CuPtAsS₂ in Cmc2₁, no. 36; HSE06; volume per atom: 17.5 A^3/atom; vs measured: volume = 17.45 Å³/atom (diffraction)
Ru₃WMo₄ in P4/mmm, no. 123, on the lattice of Ti4WRu3; mBEEF; theoretical band-gap energy: 0.00 eV
Nb₄CN₃ in Fmm2, no. 42; HSE06; D(E) averaged from about 0.4 eV below to about 0.4 eV above E_F: 0.314 states/eV per atom; shear modulus (VRH average): 218.9 GPa; isotropic Young's modulus in the Voigt–Reuss–Hill (VRH) scheme: 539.0 GPa; max. Γ phonon freq. (computed cell): 652.4 cm-1; formation energy referenced to the P6̄m2 phases of NbN and NbC: -21.55 meV per atom; Hill-averaged Poisson ratio: 0.232
NbHf₂CN₂ in I4/mmm, no. 139; PET-OMAD-S (machine-learned potential); volume per atom: 11.3 A^3/atom